DFT results

Within GGA-PBEsol, the (10-10) surface of wurtzite ZnO in P63mc (5.6 Å film) is found to have a conduction band minimum below the vacuum level of 4.60 eV. Experimentally, it has an electron affinity of 4.6 eV ((10-10) face). Within GGA-PBE, the (11-20) surface of RbBa2PCl2 in P-6m2 (4.5 Å film) (remark: doubtful: it includes the strain energy of another functional's geometry) is found to have a surface energy γ of 0.33 J m⁻². A 2D slab of WMoS₂Se₂ in Cm (2 layers thick) was studied in LDA (remark: doubtful), where its conduction band minimum below the vacuum level equals 4.36 eV. N substituting for O (site 1 of 5) in K₂TaNbO₆ in C2 (substituted fraction x = 1/18) was studied in WC (remark: doubtful: it includes the strain energy of another functional's geometry), where its substitution energy equals 4.86 eV.